As measured, unstrained Ti (P63/mmc) has a plasma energy of 2.52 eV (Drude fit by eye to infrared optical constants). r²SCAN predicts that Ti (space group P6/mmm) (+1% uniaxial strain along [1-100], other dimensions held) has an electronic density of states near the Fermi level (within about 0.2 eV) of 0.793 states/eV per atom, a mean Fermi velocity ⟨vF⟩ of 2.140 10⁵ m/s, an isotropically averaged Drude plasma energy of 2.596 eV, a ⟨ρλ⟩ (orientational average) of 20.97 10⁻¹⁶ Ω m², a total energy per atom referenced to zero strain of 1.083 meV atom⁻¹ and an applied uniaxial stress (σ > 0 for tension) of 2.080 GPa. LDA predicts that 1T-tin disulfide (+1.5% biaxial strain in the (0001) plane) has an electron effective mass m* of 0.35 m₀. As measured, Sr3NSb (Pm-3m) has a band gap of 1.15 eV (powder, diffuse reflectance). HSE06 gives inverse perovskite Sr₃NSb a computed electronic band gap of 0.9 eV. PBEsol+D3 predicts that trigonal CaMg₂Sb₂ (calcium magnesium antimonide) (space group P3̄m1) has a harmonic mean of the directional hole effective masses of 0.210 m₀.